Crystal	Space group	System	Method	Remark	Result	experimental value
Cr2OSI2	Pmm2	at 2 GPa	DFT (r2SCAN)	-	calculated band gap 0.58 eV	-
BaSrHfTiO6	Pmmm	-1% uniaxial strain along [001]	PBE0+D3(BJ)	-	calculated smallest direct gap 4.777 eV	-
LuTaO4 (lutetium orthotantalate)	No. 44	-	MACE-MPA-0+D3(BJ) (machine-learned potential)	-	volume 12.9 Å³/atom	LuTaO4 (P2/c): volume 11.92 Å³/atom (diffraction)
D022 NbPd3	No. 139	(100)-plane biaxial strain: -0.8%	DFT (r2SCAN)	-	lattice constant c 7.965 Å; density 11.25 g/cm³; mean distance to the nearest neighbour 2.764 Å; shortest distance from Nb to its first shell of neighbours 2.764 Å; longest distance from Nb to its first shell of neighbours 2.807 Å; strain normal to the (100) plane 1.029 %	unstrained NbPd3 (I4/mmm): a = 3.87, c = 7.96 Å (diffraction)
ordered W0.5Mo0.5SSe	No. 156	+2.4% equibiaxial strain in (0001), other strain components zero	SevenNet-l3i5+D3(BJ) (machine-learned potential)	-	lowest optical phonon at the zone centre (negative if imaginary) 15.70 cm⁻¹	-
GeMg2O6Ti	No. 146	-	MACE-MPA-0+D3(BJ) (machine-learned potential)	-	lowest optical phonon at the zone centre (negative if imaginary) 186.6 cm⁻¹	-
skutterudite iridium triphosphide	-	-	DFT (r2SCAN)	-	volume 16.3 Å³/atom	-
ordered Mg0.75Zn0.25O	No. 166	-	rigid-ion Morse (force field)	-	bulk modulus 173 GPa	-
Ge2O6ScTa	No. 225	-	DFT (PBE)	-	energy of formation -2.00 eV/atom	-
γ-YPS	-	(001)-plane biaxial strain: -1.5%	HSE06@PBE	-	calculated smallest direct gap 6.953 eV	-
HfSi	Cmcm	-	PET-OMat-S (machine-learned potential)	-	energy of formation -0.46 eV/atom	HfSi (Pnma): formation enthalpy -34 kcal/mol, or -0.737 eV/atom (298 K, listed as formation energy)
Cd2Pt	No. 225	-	DFT (PBEsol)	-	volume 21.0 Å³/atom	-
Co2CuPt	No. 8	-	DFT (PBEsol)	-	mean distance from the Pt site to its 12 nearest neighbours 2.588 Å	-
Ca2LaO6Ta	No. 87	-	DFT (PBE)	doubtful	hole mass (harmonic mean over directions) 1.559 m_e	-
AsO4P	No. 63	-	r2SCAN+D3(BJ)-ATM	without LO-TO splitting	top optical phonon 1139 cm-1	-
As4B8NSb3	No. 156	-	DFT (PBE)	-	density of states within about 0.4 eV of the Fermi level 0.079 states/eV per atom	-
HgS2Sb	No. 166	-	DFT (PBE)	-	density 6.727 g/cm³; mean distance to the nearest neighbour 2.833 Å; lattice constant a 4.020 Å; mean distance from the Hg site to its 6 nearest neighbours 2.981 Å	-
AsBiGeHg	No. 160	-	DFT (LDA)	-	volume 29.2 Å³/atom	-
MnPdSb	No. 216	with the lattice vectors of NiMnSb	DFT (PBEsol)	-	net moment 1.33 μB/atom	unstrained MnPdSb (C1b, F-43m): saturation moment per atom 1.32 μB
GaTe (gallium monotelluride)	-	isolated sheet, +1% in-plane biaxial strain	DFT (PBE)	-	electron affinity 3.79 eV	-
CaCuF4	No. 140	-	DFT (PBEsol)	-	density 4.017 g/cm³; mean distance to the nearest neighbour 1.970 Å; lattice constant a 5.383 Å; lattice constant c 10.25 Å; mean distance from the Cu site to its 4 nearest neighbours 1.896 Å	a = 5.377, c = 10.32 Å (diffraction)
Al2BiLaO6	No. 132	-	HSEsol	doubtful: the step to a band edge, which was taken from another method's bands, may not hold here	calculated smallest direct gap 4.258 eV	-
cubic zirconium(III) nitride	-	-	DFT (PBE)	-	volume 12.1 Å³/atom	volume 11.99 Å³/atom (diffraction)
AlN (aluminium nitride)	-	under uniaxial strain of -1.5% in the [11-20] direction	MEAM (force field)	-	volume 10.4 Å³/atom	unstrained AlN (P63mc): volume 10.43 Å³/atom (diffraction)